* SnTaSe2 (P-6m2): HSE12s atomic volume 23.4 Å3/atom
* ordered Zn0.75Cd0.25Se0.25S0.5Te0.25 (Cm): Stillinger-Weber (force field) atomic volume 24.1 Å3/atom
* Nb2O5 (C2/m): r²SCAN+D3(BJ) atomic volume 16.7 Å3/atom [expt.: volume 14.64 Å³/atom (diffraction)]
* PdPtTe3Se (Cm): SCAN+rVV10 atomic volume 22.8 Å3/atom
* LaSrSi4 (I-4m2): LDA atomic volume 21.2 Å3/atom
* InRh2Fe (P4/mmm), -1.5% uniaxial strain along [100]: N12 atomic volume 14.7 Å3/atom
* ordered InP0.8Sb0.2 (I-4m2): AM05 atomic volume 27.2 Å3/atom
* RhLaLiSb (F-43m): r2SCAN atomic volume 20.0 Å3/atom
* ordered Na0.5Li0.5SnBr3 (R3): PBEsol atomic volume 30.3 Å3/atom
* AuSn2Sb (C2/m): PBEsol atomic volume 25.1 Å3/atom
* Cu2CaP (I-4m2): HISS atomic volume 18.6 Å3/atom
* CdCu2SiSSe3 (Cm): LDA atomic volume 20.7 Å3/atom
* MgS (magnesium sulphide) (Pmmn): PBEsol atomic volume 24.3 Å3/atom [expt.: MgS (Fm-3m): volume 17.61 Å³/atom (diffraction)]
* CsZnAs (P-6m2): r²SCANh atomic volume 30.6 Å3/atom
* Zr2Si (dizirconium silicide) (I4/mcm): r2SCAN atomic volume 19.4 Å3/atom [expt.: volume 19.29 Å³/atom (diffraction)]
* NiV (P2/m): vdW-DF3-opt1 atomic volume 11.5 Å3/atom
* ZnCdGeS4 (I-4): mBEEF atomic volume 23.3 Å3/atom
* CdHf (P4/nmm): r2SCAN atomic volume 21.3 Å3/atom
* Sn2Au2Sr (I4/mmm): optPBE-vdW atomic volume 26.5 Å3/atom
* Sc2InAl2N5 (R-3m): r2SCAN atomic volume 10.4 Å3/atom
* PbSnGe2 (Pmc2_1): r2SCAN atomic volume 30.3 Å3/atom
* SnPb7S8 (P4/mmm): r2SCAN atomic volume 26.5 Å3/atom
* FeCd2Ag (P4/mmm), +2% biaxial strain in the (001) plane: r²SCAN-L atomic volume 17.8 Å3/atom
* ordered Mg2NBr0.5I0.5 (R-3m): B3LYP+SOC atomic volume 16.8 Å3/atom